Simulation summary

## benitoite-type MgKP3O9
r2SCAN+SOC results
band gap Eg including spin-orbit coupling (r2SCAN): 5.83 eV

## Ga3TlI4 in Cmmm, orthorhombic
r2SCAN+SOC results
band gap Eg including spin-orbit coupling (r2SCAN): 1.44 eV

## CuAlCOCl4 in P-1
r2SCAN+SOC results
band gap Eg including spin-orbit coupling (r2SCAN): 4.03 eV

## SrK2CsCl5 in Immm, orthorhombic
r2SCAN+SOC results
band gap Eg including spin-orbit coupling (r2SCAN): 5.28 eV

## GaTaO4 (gallium tantalate) in Pna21, orthorhombic
r2SCAN+SOC results
band gap Eg including spin-orbit coupling (r2SCAN): 3.72 eV
expt.: GaTaO4 (P2/c): band gap = 4.61 eV (powder, diffuse reflectance)

## Pb3V2O8 in R-3m
r2SCAN+SOC results
band gap Eg including spin-orbit coupling (r2SCAN): 3.11 eV

## Bi2NaKRb4 in P-6m2, hexagonal
r2SCAN+SOC results
band gap Eg including spin-orbit coupling (r2SCAN): 0.00 eV

## TaZr2TlO8 in Cmmm, orthorhombic
r2SCAN+SOC results
band gap Eg including spin-orbit coupling (r2SCAN): 2.21 eV

## CdLiNa2Cl5 in Cmc21, orthorhombic
r2SCAN+SOC results
band gap Eg including spin-orbit coupling (r2SCAN): 4.42 eV

## Sr2AcBiO6 in P21/c
r2SCAN+SOC results
band gap Eg including spin-orbit coupling (r2SCAN): 2.34 eV

## Ag3PS4 (silver tetrathiophosphate) in P-43n, cubic
r2SCAN+SOC results
band gap Eg including spin-orbit coupling (r2SCAN): 1.20 eV
expt.: Ag3PS4 (Pmn21): band gap = 2.43 eV (powder, diffuse reflectance)

## MgNa3Cs3Br8 in R-3m, rhombohedral
r2SCAN+SOC results
band gap Eg including spin-orbit coupling (r2SCAN): 4.45 eV

## In3CuSe5 in P1, triclinic
r2SCAN+SOC results
band gap Eg including spin-orbit coupling (r2SCAN): 0.55 eV
expt.: In3CuSe5 (phase not stated): band gap = 1.21 eV (ordered vacancy compound, depends on preparation)

## In(TeO3)Br in P21/c
r2SCAN+SOC results
band gap Eg including spin-orbit coupling (r2SCAN): 3.38 eV

## Th2LiCs3S6 in C2/m, monoclinic
r2SCAN+SOC results
band gap Eg including spin-orbit coupling (r2SCAN): 3.02 eV

## NH4Br in P-43m
r2SCAN+SOC results
band gap Eg including spin-orbit coupling (r2SCAN): 4.78 eV

## Ba3TeS2 in P-3m1, trigonal
r2SCAN+SOC results
band gap Eg including spin-orbit coupling (r2SCAN): 1.65 eV

## Ta2BiK3O9 in P-3m1, trigonal
r2SCAN+SOC results
band gap Eg including spin-orbit coupling (r2SCAN): 1.97 eV

## LiClF in P-1, triclinic
r2SCAN+SOC results
band gap Eg including spin-orbit coupling (r2SCAN): 3.44 eV

## Sr3As2O in Pbam, orthorhombic
r2SCAN+SOC results
band gap Eg including spin-orbit coupling (r2SCAN): 0.93 eV

## C10H16ClNO in P21
r2SCAN+SOC results
band gap Eg including spin-orbit coupling (r2SCAN): 4.42 eV

## SnZnSbP in I212121, orthorhombic
r2SCAN+SOC results
band gap Eg including spin-orbit coupling (r2SCAN): 0.08 eV

## In3Hg2Ag3Te8 in P-4, tetragonal
r2SCAN+SOC results
band gap Eg including spin-orbit coupling (r2SCAN): 0.10 eV

## Sc2Cu2Sr3O5Se2 in I4/mmm, tetragonal
r2SCAN+SOC results
band gap Eg including spin-orbit coupling (r2SCAN): 1.97 eV
expt.: band gap = 2.9 eV

## PbIrNaH6 in F-43m, cubic
r2SCAN+SOC results
band gap Eg including spin-orbit coupling (r2SCAN): 2.25 eV

## LiBH4 in Ama2
r2SCAN+SOC results
band gap Eg including spin-orbit coupling (r2SCAN): 5.94 eV

## Al4La2Ba6O15 in P2/c, monoclinic
r2SCAN+SOC results
band gap Eg including spin-orbit coupling (r2SCAN): 4.75 eV

## SnBeNa2As2 in P3m1, trigonal
r2SCAN+SOC results
band gap Eg including spin-orbit coupling (r2SCAN): 0.74 eV

## Cs2RbAs2Cl9 in P-3m1
r2SCAN+SOC results
band gap Eg including spin-orbit coupling (r2SCAN): 2.61 eV

## BaRbAsS4 in P21/m, monoclinic
r2SCAN+SOC results
band gap Eg including spin-orbit coupling (r2SCAN): 2.17 eV

## SrTlLiCl4 in P21/m, monoclinic
r2SCAN+SOC results
band gap Eg including spin-orbit coupling (r2SCAN): 4.52 eV

## TaYbF7 in P21/m, monoclinic
r2SCAN+SOC results
band gap Eg including spin-orbit coupling (r2SCAN): 0.17 eV